Calculated properties

PBEsol predicts that Si-site Rh (Rh_Si) in thortveitite-type Y₂Si₂O₇ (1 in 6) has a net spin moment of the cell of 1 μB and a largest spin moment on one atom of 0.458 μB.

MACE-MPA-0 (machine-learned potential) gives the (001) surface of MgScZn3 (Cmcm) (6.5 Å film) a surface energy of 1.12 J/m².

HSE06 predicts that WC-type RuB has a volume of 9.9 Å³ per atom.

PBEsol gives a neutral N vacancy (V_N) (site 2 of 5) in ordered Sc₀.₈₇₅In₀.₁₂₅N (Pmmm, No. 47) (32-atom cell, from the pure elements) a formation energy of 3.64 eV.

CHGNet 0.3.0 (machine-learned potential) gives NaCl-type NaH a volume of 14.0 Å³ per atom. As measured, it has a volume of 14.53 Å³/atom (diffraction).

HSE06 gives a Sr₂HfPbO₆(010) slab (P2₁/c, No. 14) (5.9 Å film) an electron affinity of 2.70 eV.

PBEsol gives a FrAt(110) slab (Pm3̄m, No. 221) (16.5 Å film) an ionization energy of 4.74 eV.

TASK predicts that a neutral F vacancy (V_F) in NaHF₂ (Pnnm, No. 58) (32-atom cell) has a net spin moment of the cell of 1 μB and a largest spin moment on one atom of 0.120 μB.

r2SCAN predicts that MgSc₄Zr (P4/mmm, No. 123) has a density of states within about 0.2 eV of the Fermi level of 1.369 states/eV per atom.

HSE06+D3(BJ) predicts that S-site I (I_S) (site 1 of 2) in 4Hb-TaS₂ (1 in 24) has a density of states within about 0.4 eV of the Fermi level of 0.420 states/eV per atom.

HSE06 predicts that an Y₂CuAl₃(010) slab (Cm, No. 8) (6.6 Å film) has a calculated band gap of 0.00 eV.

r²SCAN+rVV10 gives Ta₅MoC₅ (P1, No. 1) a volume of 11.8 Å³ per atom.